First-principles data

[CHGNet 0.3.0 (machine-learned potential)] orthorhombic tridymite (SiO2) (C222_1): mean atomic volume = 16 A^3/atom; vs measured: volume 15.08 Å³/atom (diffraction)
[DFT-r2SCAN] AgNiAsCl (R3m) (remark: doubtful: it includes the strain energy of another functional's geometry): E_form = -0.2 eV atom⁻¹
[PET-OMat-S (machine-learned potential)] Ca2TiCrO6 (P4/mmm): C44 = 92.43 GPa
[DFT-r2SCAN] NiHf2 (Fm-3m): lowest optical phonon frequency at Γ (imaginary shown as negative) = 150.0 cm-1
[PBE+D3(BJ)] WMo3S3Se5 (P3m1): mh* (harmonic average over directions) = 0.975 mₑ
[DFT-PBE] ordered AlAs0.5Sb0.5 (R3m), biaxially strained by +1.6% in the (0001) plane: mean atomic volume = 27 A^3/atom
[DFT-PBE] HgPtAs (P4/nmm), P = 1.5 GPa (remark: doubtful): density of states within about 0.2 eV of the Fermi energy = 0.461 states/eV per atom
[MACE-MPA-0 (machine-learned potential)] Sn2GeSiO8 (C2): bulk modulus K = 17 GPa